DFT results

Ni₇PtGa₁₆S₃₂ (space group C2/m) | r2SCAN+rVV10 | volume: 19.5 Å³ per atom
Sr₃Y₈CrF₃₂ (space group Cm) | r2SCAN0 | volume: 13.3 Å³ per atom
CdBe₄PoTe₄ (space group Imm2) | r2SCAN+rVV10 | volume: 25.0 Å³ per atom
Hf₃TaC₄ (space group Pm-3m) | r2SCAN | volume: 12.1 Å³ per atom
CoTa2F12·2H2O (space group P-1) | r2SCAN+U+rVV10 | volume: 12.2 Å³ per atom
dibarium trisilicate (Ba₂Si₃O₈) (space group P2₁/c) | HSE06 | volume: 16.0 Å³ per atom [measured: volume = 15.64 Å³/atom (diffraction)]
ThP₂S₆ (space group P4₂/m) | HSE06 | volume: 27.4 Å³ per atom
MgPd2Ga (space group Fm-3m) | r2SCAN | volume: 14.9 Å³ per atom
BaRh2Sb2 (space group C2/c) | r2SCAN+rVV10 | volume: 24.6 Å³ per atom
GdBi22Cu8ScO48 (space group C2) | r2SCAN+U | volume: 14.9 Å³ per atom
Ta₂Nb₂Ge₂C₃ (space group P-3m1) | r2SCAN | volume: 13.3 Å³ per atom
wurtzite beryllium monoxide (space group P6₃mc) | r2SCAN | volume: 6.9 Å³ per atom [measured: volume = 6.90 Å³/atom (diffraction)]
LaThPd₂As₂O₂ (space group P4mm) | r2SCAN | volume: 18.0 Å³ per atom
Ba₃NiO₄ (space group R-3) | r2SCAN+U+rVV10 | volume: 18.2 Å³ per atom
CaYScTiO6 (space group Pc) | r2SCAN | volume: 11.7 Å³ per atom
RbKSn₂O₃ (space group R-3m) | r2SCAN | volume: 22.3 Å³ per atom